DFT results

C12Cl8AuN5O3 [C2] was studied in rVV10, where its theoretical E$_g$ equals 0.85 eV.

Ti2NbVO8 [P2/m] (+1.5% biaxial strain in the (001) plane, other dimensions held) was studied in HSE06, where its theoretical E$_g$ equals 2.02 eV.

Within HSE06, MgZn$_4$Se$_4$Te [Imm2, No. 44] (-3.6% biaxial strain in the (001) plane, other dimensions held) is found to have a theoretical E$_g$ of 2.42 eV.

As measured, Ca3GeO (Imma) at ambient pressure has a band gap of 0.8 eV (powder, diffuse reflectance). cubic inverse perovskite Ca$_3$GeO (at 1 GPa) was studied in HSE06, where its theoretical E$_g$ equals 0.51 eV.